Compound  Symmetry  System  Method  Result  lab value
rhombohedral MgCdSn2O6  R3, rhombohedral  In atom occupying a Sn lattice site (site 1 of 2), 1 in 8  r²SCAN  cell length a 5.398 Å; c-axis lattice parameter 14.43 Å; average distance from the impurity site to the 6 nearest atoms 2.171 Å; change in cell volume per atom 0.497 %  -
trigonal HfZrS2Se2  P3m1, trigonal  As atom occupying a S lattice site (next to 3 Hf), 1 in 8  PBE+D3(BJ)  cell length a 3.671 Å; c-axis lattice parameter 11.74 Å; average distance from the impurity site to the 3 nearest atoms 2.651 Å; change in cell volume per atom -0.897 %  -
monoclinic PbRu3O8  C2/m, monoclinic  Bi atom occupying a Ru lattice site (site 2 of 2), 1 in 6  GGA-PBEsol  cell length a 9.356 Å; lattice parameter b 6.508 Å; c-axis lattice parameter 4.700 Å; average distance from the impurity site to the 6 nearest atoms 2.170 Å; change in cell volume per atom 5.517 %  -
B20 PtAl  P2_13, cubic  Ga atom occupying an Al lattice site, 12.5% Ga  GGA-PBE  cell length a 4.923 Å; average distance from the impurity site to the 7 nearest atoms 2.652 Å; change in cell volume per atom 0.389 %  -
monoclinic GeSi2N4  Pm, monoclinic  Sb atom occupying a Ge lattice site (site 1 of 2), 1 in 4  r²SCAN  cell length a 7.718 Å; lattice parameter b 2.978 Å; c-axis lattice parameter 8.040 Å; average distance from the impurity site to the 4 nearest atoms 2.005 Å; change in cell volume per atom 2.980 %  -
tetragonal Y2Sc2InN5  I4/mmm, tetragonal  -  GGA-PBE  cell length a 3.346 Å; c-axis lattice parameter 23.62 Å; ρ_calc 5.684 g/cm^3; mean distance to the closest neighbouring atom 2.272 Å; shortest nearest-neighbor distance 2.164 Å  -
tetragonal CoCuAl2  P4/mmm, tetragonal  Ru atom occupying a Co lattice site, 12.5% Ru  GGA-PBE  cell length a 2.912 Å; c-axis lattice parameter 5.959 Å; average distance from the impurity site to the 8 nearest atoms 2.527 Å; change in cell volume per atom 1.033 %  -
PbSO3  P21/m  -  r²SCAN  cell length a 4.514 Å; lattice parameter b 5.345 Å; c-axis lattice parameter 6.350 Å; ρ_calc 6.474 g/cm^3; mean distance to the closest neighbouring atom 1.743 Å; angle between the a and c axes of the conventional cell 105.9 deg  a = 4.505, b = 5.333, c = 6.405 Å (X-ray diffraction, on the paper's own axes), density = 6.44 g/cm³ (scotlandite, monoclinic, calculated from X-ray cell)
L12 Cu3Ag  Pm-3m  -  r²SCAN  cell length a 3.730 Å  -
tetragonal CdHgTe2  P-4m2, tetragonal  Sb atom occupying a Te lattice site, 1 in 16  r²SCAN  cell length a 4.637 Å; c-axis lattice parameter 6.559 Å; average distance from the impurity site to the 4 nearest atoms 2.740 Å; change in cell volume per atom -0.371 %  -
AlN  -  In atom occupying an Al lattice site, 1 in 24  GGA-PBE  cell length a 3.146 Å; c-axis lattice parameter 5.052 Å; average distance from the impurity site to the 4 nearest atoms 2.121 Å; change in cell volume per atom 1.819 %  -
rhombohedral LiBiO3  R-3c, rhombohedral  -  r²SCAN  cell length a 5.370 Å; c-axis lattice parameter 14.25 Å; ρ_calc 7.390 g/cm^3; mean distance to the closest neighbouring atom 1.945 Å; average bond length from Li to its 3 closest atoms 1.906 Å  -
GaP  -  Si atom occupying a P lattice site, 1 in 16  GGA-PBEsol  cell length a 5.450 Å; average distance from the impurity site to the 4 nearest atoms 2.364 Å; change in cell volume per atom 0.454 %  -
monoclinic In3Al5Sb8  Pm, monoclinic  -  GGA-PBEsol  cell length a 7.699 Å; lattice parameter b 4.464 Å; c-axis lattice parameter 14.77 Å  -
orthorhombic WMo2ReS8  Pmm2, orthorhombic  -  PBE+D3(BJ)  cell length a 3.138 Å; lattice parameter b 12.07 Å; c-axis lattice parameter 5.458 Å  -
rhombohedral Bi3SbTe6  R3m, rhombohedral  Sn atom occupying a Bi lattice site (site 3 of 3), 11.1% Sn  r2SCAN+D3(BJ)  cell length a 4.348 Å; c-axis lattice parameter 62.63 Å; average distance from the impurity site to the 6 nearest atoms 3.091 Å; change in cell volume per atom -0.654 %  -